At the DFT-r2SCAN level, NbTiCo10 (R-3) (remark: doubtful) shows a density of states within about 0.4 eV of the Fermi level of 0.971 states/eV per atom, a spin polarisation near the Fermi level of -54.40 % and a largest spin moment on one atom of 1.586 μB.
At the PBEsol+SOC level, cubic LuCu₆N₈ (Fm3̄m, no. 225) (remark: doubtful: the run may have ended in a false, metastable or unconverged electronic or spin state) shows a density of states within about 0.4 eV of the Fermi level of 0.613 states/eV per atom and a largest spin moment on one atom of 0.000 μB.
At the TM level, Nb2Sn2S7Se (P3m1) shows a density of states within about 0.4 eV of the Fermi level of 0.334 states/eV per atom.
According to rVV10, monoclinic MoPt₃S₈ (C2/m, no. 12) (remark: not the ground state) has a density of states within about 0.4 eV of the Fermi level of 0.287 states/eV per atom, a spin polarisation near the Fermi level of 36.97 % and a largest spin moment on one atom of 1.310 μB.
According to SCAN+rVV10, PbNb6S16 (Amm2) (at 1 GPa) has a density of states within about 0.4 eV of the Fermi level of 0.285 states/eV per atom.
According to DFT (LDA), L10 PtFe (P4/mmm) (remark: not the ground state) has a density of states within about 0.4 eV of the Fermi level of 1.272 states/eV per atom and a largest spin moment on one atom of 2.641 μB. As measured, it has an ordered moment of 2.8 μB (for Fe, by neutron diffraction, on a bulk sample).
According to DFT-r2SCAN, orthorhombic Cu₃InSb₂ (Cmcm, no. 63) has a density of states within about 0.4 eV of the Fermi level of 0.357 states/eV per atom.
According to DFT (LDA), NbWSe2Te2 (P3m1) (remark: doubtful: the average over energy may be far from the value at the Fermi level itself, and can even change the other way) has a density of states within about 0.4 eV of the Fermi level of 0.475 states/eV per atom.
At the DFT-PBEsol level, orthorhombic MnNi₅Cu₆ (Immm, no. 71) (at 9 GPa) shows a density of states within about 0.4 eV of the Fermi level of 0.969 states/eV per atom, a spin polarisation near the Fermi level of -12.54 % and a largest spin moment on one atom of 3.263 μB.
At the MGGAC level, Ba2Ru3O8 (C2/m) (-3.6% biaxial strain in the (001) plane) shows a density of states within about 0.4 eV of the Fermi level of 0.561 states/eV per atom.
According to DFT-r2SCAN, orthorhombic ordered In₀.₈₇₅Al₀.₁₂₅Sb (Pmm2, no. 25) (-4.5% uniaxial strain along [001], other dimensions held) (remark: doubtful: a control may not isolate what it is meant to, or may not be quite as described) has a density of states within about 0.4 eV of the Fermi level of 0.395 states/eV per atom, an energy relative to the unstrained cell of 10.55 meV/atom and a uniaxial stress, positive in tension of -5.319 GPa.
At the DFT-PBEsol level, trigonal In₂B₄PSb₅ (P3m1, no. 156) (+1.5% biaxial strain in the (0001) plane) shows a density of states within about 0.4 eV of the Fermi level of 0.343 states/eV per atom.